Simulation summary

compound & space group & system & theory & remark & result & measured \\
\hline
cubic rubidium hexafluorosilicate & Fm-3m & +0.5% uniaxial strain along [001] & DFT (PBE) & - & strain energy per atom 0.003 meV/atom; stress along the uniaxial loading direction (positive for tension) 0.099 GPa & - \\
Sr2HfGeO6 & Fm-3m & - & DFT (r2SCAN) & - & ΔE_f -3.08 eV per atom & - \\
Fe8Co7Ni & P4/mmm & +1% biaxial strain in the (001) plane & DFT (PBE) & - & magnetization M 2.24 Bohr magnetons per atom & - \\
ScPb2NbO6 & Amm2 & +1% biaxial strain in the (100) plane & DFT (PBE) & - & lattice constant a 8.055 Å; b 5.948 Å; c 6.084 Å; volumetric mass density 7.386 g/cm³; mean nearest-neighbor separation 2.043 Å; minimum first-shell coordination distance d_min of Pb 2.399 Å & - \\
ordered Si0.5Ge0.5 & P3m1 & +2% biaxial strain in the (0001) plane & DFT (PBEsol) & - & out-of-plane strain ε_⊥ for the (0001) orientation -0.706 % & - \\
fcc copper & - & -3% biaxial strain in the (110) plane & GFN1-xTB (tight binding) & - & volume per atom 13.7 Å^3/atom & unstrained Cu (Fm-3m): volume = 11.81 Å³/atom (diffraction) \\
Sn3SSe5 & P3m1 & - & PW91 & doubtful: it includes the strain energy of another functional's geometry & ΔE_f -0.34 eV per atom & - \\
ZnLa & Pm-3m & - & DFT (LDA) & - & bulk modulus K 59 GPa & - \\